Crystal & Space group & Case & Method & Remark & Result & expt. \\
\hline
ScTiAl6 & P-6m2, No. 187 & - & PBEsol+DMFT & - & calculated bandgap 0.0 eV & - \\
MgCdNb2S7 & C2, No. 5 & - & MS1 & - & CBM effective mass 0.55 m_e & - \\
HfTa2V3C3 & P3m1 & - & DFT-PBEsol & - & enthalpy of formation -0.5 eV/atom & - \\
TlYTe2 & R3m, No. 160 & on the lattice of TlBiTe2 & DFT-PBEsol & without LO-TO splitting & highest Γ-point phonon frequency 165 1/cm & - \\
MgBe5S2Te4 & P3m1, No. 156 & +1.5% uniaxial strain along [0001] & DFT-PBEsol & without LO-TO splitting & highest Γ-point phonon frequency 592 1/cm & - \\
RuGe2 & C2/m, No. 12 & +1% uniaxial strain along [100] & PET-MAD-S 1.6 (machine-learned potential) & without LO-TO splitting & highest Γ-point phonon frequency 308 1/cm & - \\
AuFeO2 & R-3m & - & DFT-PBEsol & doubtful: it relaxed to a cell whose proportions differ from the given one's by over 8% & net magnetic moment μ 0.3 μ_B/atom & - \\
HfMo4 & R-3m, No. 166 & - & DFT-HSE06 & - & V/N 16 A^3/atom & - \\
Cs2PdS2 & Immm, No. 71 & - & r2SCAN+D3(BJ)-ATM & - & calculated bandgap 1.3 eV & - \\
KAlSbH & R3m, No. 160 & +2% biaxial strain in the (0001) plane & DFT-r2SCAN & - & length of lattice vector a 4.447 Å; lattice parameter c 18.91 Å; ρ_calc 2.906 g/cc; average distance from each atom to its closest neighbor 2.210 Å; shortest K–neighbor distance in the first coordination shell 2.817 Å; maximum distance from K to its first-shell neighbors 2.817 Å & - \\
Ga4TeS3 & P3m1, No. 156 & - & HSE06+D3(BJ) & - & V/N 23 A^3/atom & - \\
AuIrO2 & P63/mmc, No. 194 & - & DFT-PBEsol & doubtful: two programs disagree under PBEsol & hole effective mass (harmonic mean over directions) 2.893 m_e & - \\
BiGaO2S & P4mm & - & SevenNet-l3i5 (machine-learned potential) & - & enthalpy of formation -1.2 eV/atom & - \\
1T-NbTe2 & P-3m1, No. 164 & - & HSE06+D3(BJ) & - & electronic DOS in a window of about ±0.2 eV centered on the Fermi energy 0.495 states/eV per atom; Fermi-surface average of v_F 5.871 10⁵ m/s & - \\
Cs6OS2 & P-3m1, No. 164 & - & DFT-r2SCAN & - & static relative permittivity 21 & - \\
AuCuF6 & R-3, No. 148 & - & DFT-PBEsol & - & enthalpy of formation -1.2 eV/atom & - \\
Ta2Pd & I4/mmm & - & DFT-HSE06 & - & electronic DOS in a window of about ±0.2 eV centered on the Fermi energy 0.794 states/eV per atom; Fermi-surface average of v_F 4.356 10⁵ m/s & - \\
D022 NbAl3 & - & - & DFT-PBEsol & doubtful & ħω_p,ab 1.612 eV; ρ × λ parallel to the c axis 67.20 10⁻¹⁶ Ω m² & - \\
Cd2Si2As3N & C2, No. 5 & - & HISS & - & CBM effective mass 0.17 m_e & - \\
MoNi3 & P63/mmc, No. 194 & - & SevenNet-0 (machine-learned potential) & - & bulk modulus K 210 GPa & - \\
Ga5P4Sb & Imm2, No. 44 & - & PET-OMAD-S (machine-learned potential) & - & V/N 22 A^3/atom & - \\
CdZn2SSe2 & Cm, No. 8 & +3% uniaxial strain along [100] & TASK & - & calculated lowest direct band-gap energy E_dir 2.433 eV & - \\
YLu3Ni4Sb4 & P-43m, No. 215 & - & DFT-PBEsol & - & S-wave velocity of the polycrystalline material 2.678 km/s; θ_D from elastic constants 326.4 K & - \\
CoInO4 & P21/c & - & DFT-PBEsol & - & isotropic aggregate V_P 6.010 km/s; S-wave velocity of the polycrystalline material 3.467 km/s; θ_D from elastic constants 523.9 K & - \\
Ra2LaSbO6 & R-3, No. 148 & - & PET-MAD-S 1.6 (machine-learned potential) & - & V/N 17 A^3/atom & - \\
Mg3Zn5S5Te3 & P3m1, No. 156 & - & M06-2X & - & calculated bandgap 3.8 eV & - \\
L12 ZrPt3 & Pm-3m, No. 221 & - & r2SCAN+rVV10 & - & V/N 16 A^3/atom & volume 15.88 Å³/atom (diffraction) \\
PdO2 & Pa-3 & - & SevenNet-l3i5 (machine-learned potential) & - & enthalpy of formation 0.1 eV/atom & - \\
MgCuPd2 & P4/mmm, No. 123 & - & DFT-HSE06 & - & lowest q = 0 optical phonon frequency ν_opt (minus sign if imaginary) 73.32 1/cm & - \\
VMoSb4 & Cm & - & DFT-PBEsol & - & θ_D from elastic constants 342.3 K & - \\
PdIn & P6/mmm, No. 191 & - & DFT-HSE06 & - & electronic DOS in a window of about ±0.2 eV centered on the Fermi energy 0.377 states/eV per atom; energy relative to the P213 phase 54.38 meV/atom & - \\
YLuTaAsO8 & I-4m2, No. 119 & - & DFT-PBEsol & - & bulk modulus K 139 GPa & - \\